Calculated properties

Formula; Space group; System; measured; Functional; Remark; Calculated band gap [eV]
Ta2Pt3S6Se4; P3m1; -; -; HSE06+D3(BJ); -; 0.00
HfZr; P6̄m2; -; -; DFT-LDA; -; 0.00
alpha-PbO; P4/nmm; -; band gap 1.9 eV (litharge (α, tetragonal)); optB88-vdW; -; 1.41
FePtSb₆; C2/m; -; -; DFT (PBEsol); doubtful: the gap is so narrow that the bands may be crossed or inverted; 0.09
BSiPN₄; R3; -; -; WC; -; 4.06
TaCo₂Ga; P4/mmm; -; -; PBEsol+DMFT; -; 0.00
InBiO₄; Cmcm; -; -; HSE06 hybrid DFT; -; 1.62
zinc-blende VS; -; -; -; DFT (PBEsol); -; 0.00
C6H12N2O4; P-1; at 2 GPa; -; HSE06+D3; -; 4.75
Lu₂S₃; Pnma; -; Lu2S3 (R-3c): band gap 3.44 eV (295 K, optical absorption edge); HSE06 hybrid DFT; -; 1.53
BaAg₂MnO₄; I222; -; -; r2SCAN meta-GGA; -; 0.45
Y2Pb; P4/nmm; -; -; HSE06 hybrid DFT; -; 0.00
InAlBP₃; Imm2; -; -; EV93; -; 0.84
CClN; Pmmn; lattice parameters set to CBrN values; -; GW (G₀W₀@r²SCAN); -; 9.94
Zr₂MnZn; P4/mmm; under 2.5 GPa; -; HSE06 hybrid DFT; -; 0.00
Y₂C electride; R3̄m; [112̄0], [0001] shear strain component = +3.38%; unstrained Y2C (R-3m): band gap 0 eV (metallic, no gap); DFT-LDA; -; 0.00
C₂₀H₁₆Br₄FeS₈Se₈; P1̄; -; -; rVV10; -; 0.00
HgI; I4/mmm; (001)-plane biaxial strain: -1%; HgI (I4/mmm): band gap 2.37 eV (at 300 K, by optical absorption, on a single crystal); evGW0@r²SCAN; -; 2.99
SnTi₂Te₃Se₃; P3m1; lattice parameters set to SnPd₂Te₃Se₃ values; -; r²SCAN-L; -; 0.00
tetragonal BaTiO₃; -; +1.2% strain applied along the [110] axis; BaTiO3 (P4mm): band gap 3.2 eV (undoped); GW (G₀W₀@PBE); -; 3.28
Ir2Co5; R-3m; -; -; EV93; -; 0.00
CaIn2O4; I4/mmm; -; CaIn2O4 (orthorhombic, Pnma): band gap 3.88 eV (powder, diffuse reflectance); HSE06+D3(BJ); -; 1.94
PtNiF2; R-3m; -; -; rev-vdW-DF2; -; 0.00
Ca₂H₃Br; P3̄m1; +1.6% strain applied along the [0001] axis; -; DFT (PBEsol); -; 1.31
Mg₂GeSe₄; Fd3̄m; (001)-plane biaxial strain: +0.75%; unstrained Mg2GeSe4 (orthorhombic, Pnma): band gap 2.02 eV (single crystal); DFT (PBEsol); -; 0.00
Mn₅PtCo₆; Cmmm; -; -; mBEEF; -; 0.00
ZrTi₃Co₂Ni₂Ge₄; Pm; under 4.5 GPa; -; DFT-LDA; -; 0.00
PtV₂S₆; C2/m; under 3 GPa; -; HSE12s; -; 0.00
RuCu₂Al₃; P3̄m1; -; -; r²SCAN+rVV10; -; 0.00
MgSc₂HfO₆; R3; -; -; HSE06 hybrid DFT; -; 6.40
InAsSSe2; P3m1; -; -; optB88-vdW; -; 0.53
Mg₄In₂AsPN₈; Pm; -; -; HSE06 hybrid DFT; -; 3.10